Computed values

| compound | space group | system | functional | remark | result | observed |
|---|---|---|---|---|---|---|
| Bi12TiO20 | I23 | - | G0W0@r²SCAN, with spin-orbit coupling where it matters, averaged at 300 K, over all directions | - | average electron effective mass m_e* from G0W0 1.00 m0 | - |
| CaTiTa₃V₂Co₂Ru₄Sb₇ | R3m | - | r2SCAN | - | shear modulus of elasticity 61 GPa | - |
| KInTe₂ | I4/mcm | - | an independent-particle absorption spectrum (r²SCAN, shifted to HSE06's gap) | - | calculated absorption onset relative to the band gap 0.78 eV; optical birefringence at 589 nm 0.370; 589 nm refractive index 2.97 | - |
| Zn₂GeSiAs₄ | I4̄ | - | HSE06 | - | calculated bandgap 1.42 eV | - |
| Zr₁₁Al₇ | P3̄1m | spin-orbit: if heavy | isotropic Eliashberg theory in r²SCAN | - | r2SCAN-based isotropic Migdal–Eliashberg critical temperature corrected for spin-orbit interaction where applicable 3.1 K | - |
| PtBe₄Al | F4̄3m | - | r2SCAN | - | room-temperature resistivity 16.3 micro-ohm cm | - |
| TiTaReOs | F4̄3m | - | HSE06 | - | calculated bandgap 0.00 eV | - |
| Li₅Sc₄NbRh₄CdSn₅ | I4̄ | - | r²SCANh | - | E_f -0.76 eV/atom | - |
| Gd2BiO2 | I4/mmm | - | r2SCAN | - | K_0 73 GPa | - |
| Rb₂Ba₂Mg₇Ga₄F₂₄ | Fd3̄m | - | r²SCAN, quasi-harmonic to first order | - | direction-averaged linear expansion coefficient α_L(300 K) computed with the r2SCAN functional 21.6 ppm/°C; mode-averaged Grüneisen parameter at 300 K calculated with the r²SCAN functional 1.55; thermal pressure coefficient αK_T at 300 K calculated with r²SCAN 4.10 MPa/K | - |
| Sn₄S₅ | I4/m | - | r²SCAN+rVV10 | - | polarization-dependent reflectance difference (555 nm) 9 points | - |
| SiP(120) surface | P4₂/m | - | r2SCAN | - | surface energy σ 0.57 J m⁻² | - |
| Ca₂PtO₄ | Pbca | - | r2SCAN | - | E_f -2.18 eV/atom | - |
| InSn2Sb | I-42d | - | r²SCAN+rVV10 | - | D_calc 5.59 g cm⁻³; signed distance to the hull of all other phases (positive above) 114 meV per atom; atomization energy per atom 3.08 eV/atom; D(E_F) 0.01 per eV per atom | - |
| LiZr4S7 | R3m | start: r²SCAN | G0W0@r²SCAN | - | inelastic lifetime τ of 2 eV electrons in the G0W0 approximation 3.0 fs; electron IMFP at 2 eV (G0W0) 0.9 nm; G0W0 hole lifetime at 2 eV 15.7 fs; inelastic scattering length of holes at 2 eV in the G0W0 approximation 4.7 nm; electron IMFP at 5 eV (G0W0) 0.5 nm | - |
| MgC₂ | P6̄m2 | - | r2SCAN | - | E_f 0.77 eV/atom | MgC2 (P42/mnm): formation enthalpy 21 kcal/mol (298 K) |
| MgGa₂Se₄ | R3̄m | - | HSE06 | - | calculated bandgap 1.26 eV | band gap 2.2 eV (290 K, optical absorption) |
| PdTl | P63/mmc | (10-11) surface | r2SCAN | perhaps lowered by a distortion | surface energy σ 0.22 J m⁻² | - |
| Pa₂TlC | R3̄m | - | HSE06, intrinsic part, bands filled at 300 K | - | intrinsic spin Hall conductivity calculated with HSE06 -251 ħ/e S/cm; HSE06 intrinsic SHC for a spin current polarized along its flow direction 44 ħ/e S/cm | - |
| La₂OTe₄ | Amm2 | - | vdW-DF3-opt2 | - | magnetic moment per atom 0.00 μ_B/atom | - |
| Cs₄GaAlBi₄(100) surface | Pnma | - | r2SCAN | - | surface energy σ 0.18 J m⁻² | - |
| K₁₄TlY₁₀Sc₅S₃₀ | C2/m | gap: HSE06, wavelength: 193, period: 100, width: 30, height: 150 | Meep, on r²SCAN with the gap of HSE06 | - | polarization extinction ratio (PER) of the wire grid at 193 nm 51.1 dB; pass-axis transmittance of the wire grid at 193 nm 28 % | - |
| Zr₂CoNiGeSb(0001) surface | R3m | spin polarization neglected | r2SCAN | may be polar | surface energy σ 1.89 J m⁻² | - |
| α-ThSi₂(105) surface | - | - | r2SCAN | - | workfunction 3.58 eV | - |
| ScTc₂ | P6₃/mmc | - | r2SCAN | - | V/N 16.8 Å3/atom | - |
| LaBiO₄ | C2/c | - | Boltzmann equation in r²SCAN | - | r2SCAN coherence fraction κ_C/(κ_P + κ_C) at 300 K 7.00 %; max/min LTC anisotropy at 300 K (DFT-r2SCAN + BTE) 1.47; κ_lat along the lowest-conductivity axis (T = 300 K, BTE, r²SCAN) 3.72 W m⁻¹ K⁻¹; average frequency-normalised phonon broadening at 300 K at the r2SCAN level 2.4 %; Tr(κ_L)/3 at 300 K from DFT (r2SCAN) and the Boltzmann transport equation 4.38 W m⁻¹ K⁻¹ | - |
| Mg₉Ni₈O₁₈ | P321 | - | r²SCAN+U | - | E_f -2.11 eV/atom | - |
| Sc₅N₄H | I4/m | - | r2SCAN | - | shear modulus of elasticity 124 GPa; elastic modulus 300 GPa | - |
| NaCuO2 | Pnnm | (100) surface | r2SCAN | - | surface energy σ 0.42 J m⁻² | - |
| PtVO₄ | C2/m | temperature: 300 | Boltzmann equation in PET-OMat, on a structure that the potential relaxed and DFT didn't | without scattering by spins | κ_L along b at 300 K (BTE, MLIP) 66.05 W m⁻¹ K⁻¹; phonon thermal conductivity along the c axis at 300 K from the BTE with an ML potential 14.02 W m⁻¹ K⁻¹ | - |
| Mg₃MnO₄ | Pm3̄m | temperature: 300, grain: 20 | HSE06 | without scattering by spins | lattice thermal conductivity along the most conductive direction at 300 K from the Boltzmann transport equation with HSE06 23.87 W m⁻¹ K⁻¹; average isotopically pure lattice thermal conductivity at 300 K (BTE, HSE06) 24.47 W m⁻¹ K⁻¹; lattice thermal conductivity κ_a at 300 K (Boltzmann transport, HSE06 hybrid functional) 23.87 W m⁻¹ K⁻¹; κ_lat along the b axis at 300 K from the phonon Boltzmann equation in HSE06 23.87 W m⁻¹ K⁻¹; component of the lattice thermal conductivity tensor along c at 300 K (DFT-HSE06, BTE) 23.87 W m⁻¹ K⁻¹ | - |
| 12H AlON polytypoid (Al₆O₃N₄) | P6₃/mmc | - | r2SCAN | - | E_f -2.19 eV/atom | - |